DFT results

When trigonal Si4HBr (space group P3m1, no. 156) is calculated with optB86b-vdW, the volume is 21.1 Å^3/atom.
Measurements on KAuTe (P63/mmc) find a volume of 30.36 Å³/atom (diffraction). When orthorhombic KAuTe (space group Pmma, no. 51) is calculated with rev-vdW-DF2, the volume is 35.6 Å^3/atom.
We ran r2SCAN on orthorhombic Li3BaCd (space group Fmm2, no. 42) and found that its volume is 28.3 Å^3/atom.
As measured, UNi2Si2 (I4/mmm) has a volume of 15.01 Å³/atom (diffraction). When tetragonal UNi2Si2 (space group I4/mmm, no. 139) is calculated with r2SCAN, the volume is 14.9 Å^3/atom.
In the lab, LuAsO4 (I41/amd) shows a volume of 12.53 Å³/atom (diffraction). We ran r2SCANh on LuAsO4 (space group I41/amd) and found that its volume is 12.5 Å^3/atom.
When orthorhombic Ni(NH3)2I2 (space group Imm2, no. 44) is calculated with r2SCAN+rVV10, the volume is 15.8 Å^3/atom.
We ran r2SCAN on tetragonal SiCO4 (space group I-4, no. 82) and found that its volume is 10.4 Å^3/atom.
When Mo5B2P (space group I4/mcm) is calculated with PBE, the volume is 12.5 Å^3/atom.